DFT results

Formula	Space group	Case	measured	Theory	Result
In2PAs	P3m1	neutral In vacancy (next to 1 As and 3 P), 36-atom cell, from the pure elements	-	GGA-PBEsol	formation energy E<sub>f</sub> 3.74 eV
α-SnSe	Pnma, #62	ultrathin sheet, thickness 1 layer	SnSe (orthorhombic (GeS-type, Pnma)): ionisation energy = 4.92 eV ((100) face, XPS secondary cut-off)	DFT-LDA	ionization potential (IP) 4.57 eV